Simulation summary

crystal & symmetry & case & theory & calculated VBM–CBM gap [eV] & experiment \\
\hline
Al3 As2 Ga3 P4 & P3m1 & - & HSE06 & 1.86 & - \\
CsSnCl$_3$ (cesium trichlorostannate) & I4/mcm & - & LDA & 0.52 & CsSnCl3 (phase not stated): band gap 2.8 eV \\
B1 C3 Hf3 & P4/mmm & - & MS-B86bl & 0.00 & - \\
Pd4 Sr1 Zn1 & Cmmm & - & r2SCAN+SOC & 0.00 & - \\
Al4 Hf1 V2 & I4/mmm & - & HSE03+SOC & 0.00 & - \\
Al2 Cs2 S1 Se3 & Pm & - & HSE06 & 3.80 & - \\
Ni2 Si1 Sr1 & R-3m & - & HSE12 & 0.00 & - \\
As1 Ga4 P2 Sb1 & P-4m2 & at the lattice parameters of In$_4$P$_2$AsSb & r2SCAN+D4 & 0.00 & - \\
Rb2AuCuSe2 & C2/m & +2% uniaxial strain along [100], other dimensions held & HSE06 & 2.32 & - \\
AgAlS$_2$ (silver aluminum disulfide) & R-3m & (0001) biaxial strain, ε = +1% & PBEsol & 1.66 & unstrained AgAlS2 (chalcopyrite, I-42d): band gap 3.13 eV \\
Ag1 Ba1 Sb1 Sn1 & Cmcm & at the lattice parameters of BaCuSnSb & HSE06 & 0.00 & - \\
Au5 La1 & P4/mmm & - & HSE06 & 0.00 & - \\
Al2 P1 Sb1 & P3m1 & ε = +3% along [11-20], all other strain components zero & HSE06 & 0.71 & - \\
Pb$_2$GeO$_4$ (lead orthogermanate) & P1 & at the lattice parameters of SnPb$_2$O$_4$ & DSH+SOC & 3.01 & - \\
AlGaN2 & R-3m & - & AM05 & 2.33 & - \\
Al1 Ga1 S3 & Cc & - & GW (G0W0@r2SCAN) & 3.98 & - \\
CaMnSe2O8 & C2/m & - & r2SCAN0 & 5.34 & - \\
Zr4N & Pm-3m & - & PBEsol & 0.00 & - \\
4H-stannic sulfide & - & P = 4 GPa & rev-vdW-DF2 & 0.62 & SnS2 (4-layer polytype, P63mc) at ambient pressure: band gap 2.22 eV (optical absorption) \\
Ta3S2 & I4/mmm & - & r2SCAN & 0.00 & - \\
Cl4 S3 Se1 Y4 & Fmm2 & - & HSE06+D3 & 3.81 & - \\
skippenite (Bi2Se2Te) & R-3m & +3.6% shear strain between [1-100] and [11-20] & rVV10 & 0.39 & unstrained Bi2Se2Te (alloy, R-3m): band gap 0.25 eV (ARPES at 10-80 K) \\
Mg5 Pd1 Sn1 & P4/mmm & - & SG4 & 0.00 & - \\
Hg2 Se1 Te1 & P3m1 & - & r2SCAN50 & 1.59 & - \\